With r²SCAN, we obtain for the (11-20) face of F48FeNa8Ni8Tl7 (#149) a surface energy of 1.11 J/m².
With an independent-particle absorption spectrum (r2SCAN, shifted to HSE06's gap), we obtain for Al4F3Ge2HO9 (#7) (gap: HSE06, wavelength: 589, thickness: 500) a calculated height of the onset of absorption above the band gap of 0.32 eV, a refractive index at 589 nm of 1.66 and a birefringence at 589 nm of 0.007.
With r2SCAN+rVV10, we obtain for SrIrIn2 (Cmcm) a bulk modulus of 65 GPa.
With r2SCAN+rVV10, we obtain for the (105) face of AgCu2GeTe4 (#121) a surface energy of 0.59 J/m².
Calculations on RbGe3As3 (Pnma) with r2SCAN+rVV10 yield a shear modulus of 19 GPa and a Young's modulus of 45 GPa.
Calculations on CeHf7O16 (P-1) with r²SCAN yield a net magnetic moment of 0.00 μB per atom.
With the study of a defect (r2SCAN, against HSE06's band edges), we obtain for the Ni_i defect in A-type Dy2O3 a defect's formation energy in mid-gap, under the growth that favours it of 3.58 eV and an interstitial's formation energy in mid-gap, from its element of 3.58 eV.
Calculations on GeICl3 (P21/m) with r2SCAN+rVV10 yield a bulk modulus of 7 GPa.
Calculations on OsTa2V (#225) with r²SCAN (remark: the magnetic order is undecided) yield a largest atomic moment of 0.57 μB, a magnetisation of 0.00 T, a size of the spin polarisation at Fermi level of 0.00 % and a lead of parallel spins over the best other order of 0.0 meV per magnetic atom.
Calculations on BaCu2Se2 (I4/mmm) with r²SCAN yield a volume of 21.5 Å³ per atom. Experiment gives it a volume of 21.52 Å³/atom (diffraction).
Calculations on In3O6V (#206) with r²SCAN yield a density of 6.57 g/cm³, an energy above competing phases of 45 meV/atom and a cohesive energy of 4.90 eV/atom.
With r²SCAN, we obtain for the (231) face of Rh4Ru (#87) a work function of 4.80 eV.
With r2SCAN+rVV10, we obtain for the (131) surface of ScPt2Si (Cmcm) a surface energy of 1.97 J/m².
With r²SCAN, we obtain for the (021) surface of TiPdCu2 (Pmmn) a surface energy of 1.68 J/m².
With r2SCAN+rVV10, we obtain for VZn6 (#148) a volume of 14.2 Å³ per atom.
With r2SCAN+rVV10, we obtain for F6ScTl (#148) a density-of-states mass of the electrons of 0.87 mₑ, a density-of-states mass of the holes of 16.04 mₑ, an electrons' least distance to the next band, among the states near their edge of 3.03 eV, an electron mass in the lightest direction of 0.85 mₑ, an electron mass in the heaviest direction of 0.94 mₑ and a distance from the electrons' edge to the other spin's of 0.00 eV.
With r2SCAN+rVV10, we obtain for KAu2Bi4 (P42/mnm) a formation energy of -0.12 eV per atom.
With r²SCAN, we obtain for the (100) face of GeLa2Pd (#11) a work function of 2.61 eV.
Calculations on Al2Se3 (Cc) with r2SCAN+rVV10 yield a density of 3.90 g/cm³, an energy above competing phases of -48 meV/atom and a cohesive energy of 4.11 eV/atom. As measured, it has a density of 3.91 g/cm³ (monoclinic). As measured, Al2Se3 (phase not stated) has a cohesive energy of 3.93 eV per atom (heats of formation).
With r²SCAN, we obtain for the (111) face of Ag2CaGa (#62) a work function of 3.58 eV.
With r²SCAN, we obtain for C3Nb2Ti (#12) an adsorption energy of F by r2SCAN of -1.115 eV.
Calculations on NiO6V2 (#15) with r2SCAN+U (remark: the magnetic order is undecided) yield a largest atomic moment of 1.70 μB, a magnetisation of 0.20 T and a lead of parallel spins over the best other order of 0.0 meV per magnetic atom.
Calculations on the (111) face of BaPPb (#129) with r²SCAN yield a work function of 3.34 eV.
With r²SCAN, we obtain for Ca4O9Ta2 (#165) a bulk modulus of 128 GPa.